First-principles data

Bi1 Ni2 O6 Sc1 in C2
functional: r²SCAN
magnetization M: 0.01 μB per atom

rhombohedral CrCl3 in R-3
functional: vdW-DF-C09
magnetization M: 0.75 μB per atom
experiment: saturation moment per atom = 0.75 μB (rhombohedral low-temperature phase, in a saturating field, 2 K, magnetization)

rhombohedral NdOF, biaxially strained by -4.5% in the (0001) plane
functional: DFT-LDA
magnetization M: 1.00 μB per atom

Al2 Lu1 O6 Ti1 in P4/mmm
functional: PBEsol+U
magnetization M: 0.10 μB per atom

Fe2Ge in P63/mmc
functional: GGA-PBEsol
magnetization M: 1.15 μB per atom

Fe1 Ni9 Pt2 in P4/mmm, +3% equibiaxial strain in (110), other strain components zero
functional: GGA-PBEsol
magnetization M: 0.77 μB per atom

Al1 F5 Fe1 in Immm, +2.25% uniaxial deformation along [010]
functional: GGA-PBEsol
magnetization M: 0.57 μB per atom

Mn3 O1 Pt1 in P-4m2, with the lattice vectors of Mn3PtN
functional: r²SCAN
magnetization M: 0.00 μB per atom